First-principles data

At the r²SCAN level, ZnBi2B2O7 (Pba2) shows an optical dielectric constant of 4.27, a minimum optical phonon frequency at q = 0 of 53 cm-1 and a wavenumber of the highest vibrational mode at the Brillouin zone center with TO–LO splitting of 1421 cm-1.
According to r2SCANh, Sc2Se3O10 (P21/c) has an optical dielectric constant of 3.14, a minimum optical phonon frequency at q = 0 of 45 cm-1 and a wavenumber of the highest vibrational mode at the Brillouin zone center with TO–LO splitting of 1000 cm-1.
According to HSE06, on the structure from r2SCAN+U, NiAs2O4 (P42/mbc) has an optical dielectric constant of 3.91.
At the r2SCANh level, SrBa3O4 (Pm-3m) shows an optical dielectric constant of 3.64, a minimum optical phonon frequency at q = 0 of -71 cm-1 and a wavenumber of the highest vibrational mode at the Brillouin zone center with TO–LO splitting of 430 cm-1.
At the HSE level, CePbBa2O6 (R-3) shows an optical dielectric constant of 4.55, a minimum optical phonon frequency at q = 0 of 8 cm-1 and a wavenumber of the highest vibrational mode at the Brillouin zone center with TO–LO splitting of 689 cm-1.
At the r2SCAN0 level, Al4SrO7 (C2/c) shows an optical dielectric constant of 2.52, a minimum optical phonon frequency at q = 0 of 103 cm-1 and a wavenumber of the highest vibrational mode at the Brillouin zone center with TO–LO splitting of 1043 cm-1.
At the r2SCANh level, NbCuO3 (C2/m) shows an optical dielectric constant of 5.05, a minimum optical phonon frequency at q = 0 of 40 cm-1 and a wavenumber of the highest vibrational mode at the Brillouin zone center with TO–LO splitting of 950 cm-1.
At the HSE level, rhombohedral AlLaO3 shows an optical dielectric constant of 4.17, a minimum optical phonon frequency at q = 0 of 43 cm-1 and a wavenumber of the highest vibrational mode at the Brillouin zone center with TO–LO splitting of 771 cm-1. When it is measured, the electronic permittivity is 4.51 (perovskite, single crystal, FTIR reflectivity with factorized TO-LO fit).